Computed values

Co₃Ni₃Cd₂N₂ (space group No. 47) by HSE06 → net magnetic moment μ 0.44 μB per atom
ScMn₂AlAs (space group No. 107), keeping the GdMn₂AlAs lattice by r2SCAN → net magnetic moment μ 1.11 μB per atom
SbVSe4, sheet, +1.6% uniaxial strain in its plane, at right angles to a shortest lattice vector by LDA → net magnetic moment μ 0.00 μB per atom
Fe₂SbPSe₆, sheet, in-plane strain: +6%, biaxial by PBEsol → net magnetic moment μ 0.20 μB per atom
Sc₂Ni₅B₄ (space group No. 55) by PBE → net magnetic moment μ 0.00 μB per atom
NiAs-type CrTe (space group No. 194), spin-polarized, FM by HSE06 → net magnetic moment μ 2.00 μB per atom [experimental value: CrTe (P63/mmc): saturation moment per atom = 1.25 μB]
Mn₂Fe₂N (space group No. 65), -0.75% [001] uniaxial strain by optB88-vdW → net magnetic moment μ 1.26 μB per atom
Mo₃VTe₈ (space group No. 187), +1.5% (0001) biaxial strain by LDA → net magnetic moment μ 0.07 μB per atom
FeTi2CSn (space group P4/mmm), on the lattice of FeMn2CSn by revPBE → net magnetic moment μ 0.21 μB per atom
Ru3Ir2Co (space group P-3m1), +0.75% uniaxial strain along [0001] by PW91 → net magnetic moment μ 0.23 μB per atom
Mn2As (space group P4/nmm), spins ferromagnetic by PBE+rVV10L → net magnetic moment μ 1.64 μB per atom
Eu₃GaO (space group No. 221) by PBE → net magnetic moment μ 4.23 μB per atom
SrRuO₃ (space group No. 140), +1% (001) biaxial strain by vdW-DF-C09 → net magnetic moment μ 0.29 μB per atom [experimental value: unstrained SrRuO3 (orthorhombic perovskite, Pnma): saturation moment per atom = 0.32 μB (single crystal, magnetization)]
IrCo₂ (space group No. 164), +2.4% [0001] uniaxial strain by PBEsol (remark: not the ground state) → net magnetic moment μ 1.15 μB per atom
RuNiPt₂ (space group No. 123), keeping the RuNiCu₂ lattice by WC → net magnetic moment μ 0.00 μB per atom
TiVO₃ (space group No. 148), +2% (11-20) biaxial strain by PBE → net magnetic moment μ 0.00 μB per atom